First-principles data

DFT (PBEsol) gives the (010) surface of orthorhombic PdS2 (slab thickness = 8.4 Å) an ionization potential of 5.0 eV.

r2SCAN+D3(BJ) gives the (11-20) surface of layered hexagonal AlN (slab thickness = 9.9 Å) an ionization potential of 4.8 eV. In experiments on AlN (P63mc), the ionisation energy is 9.5 eV (air-exposed epitaxial film, unchanged after sputter and anneal, synchrotron ARUPS).

r2SCAN+rVV10 predicts that bcc In has an electronic DOS in a window of about ±0.2 eV centered on the Fermi energy of 0.456 states/eV per atom and an average band velocity magnitude at E_F of 15.39 10⁵ m/s.

DFT-LDA gives alpha-AgF2 [Pbca] a mean atomic volume of 13 Å^3/atom. When AgF2 (Pbca) is measured, the volume is 13.80 Å³/atom (diffraction).